According to r2SCAN+rVV10, Ba2PbSb2 (Immm) has a density of 6.59 g/cm³, an energy above competing phases of 7 meV/atom, a cohesive energy of 3.61 eV/atom and a states at Fermi level of 0.33 per eV per atom.

At the r2SCAN+rVV10 level, GeHg2Se4 (I-4, tetragonal) shows a volume of 26.4 Å³/atom. In the lab, GeHg2Se4 (I-4) shows a volume of 25.87 Å³/atom (150 K, diffraction).

According to r²SCAN, ClLiPbS (P4/mmm, tetragonal) has a density of 4.83 g/cm³, an energy above competing phases of 161 meV/atom and a cohesive energy of 3.37 eV/atom.

According to r²SCAN, BeF12Na24Te7 (P3m1, trigonal) has a net magnetic moment of 0.00 μB/atom.

According to r2SCAN+rVV10, TaO2(ClO2) (P21) (remark: without LO-TO splitting) has a highest zone-center phonon frequency of 826 cm-1.

At the r2SCAN, of the electrons alone level, Hg2SCN (Cm) shows a birefringence of 1.988 and a refractive index of 2.999.

According to r2SCAN+rVV10 with independent particles and HSE06's gap, Cl12HgInY3 (C2/m, monoclinic) has an electronic permittivity by independent particles of 4.19, a limiting solar efficiency of a film 500 nm thick of 9.5 % and an absorption coefficient at 589 nm of 0.13 per μm.

According to r²SCAN, Ge2ON2 (Pbcn) has a volume of 13.8 Å³/atom. Experimentally, Ge2ON2 (Cmc21) has a volume of 13.68 Å³/atom (diffraction).

According to r²SCAN, O6PbTeW (Cm, monoclinic) has a static dielectric constant of 19.4.

At the r²SCAN level, As4CsNaNi4 (P4/mmm, tetragonal) shows a volume of 19.6 Å³/atom.

According to r²SCAN, S-Al2CuMg has a share of sunlight that a flat surface absorbs of 31 %, a plasmonic quality −ε1/ε2 at 532 nm of 0.25, a reflectance at 532 nm of 64 %, a transmittance of daylight through a film 10 nm thick of 13 % and a contrast of the reflectance between polarisations at 532 nm of 12 points.

According to r²SCAN, PbCd(CO3)2 (R-3) has a formation energy of -1.48 eV/atom.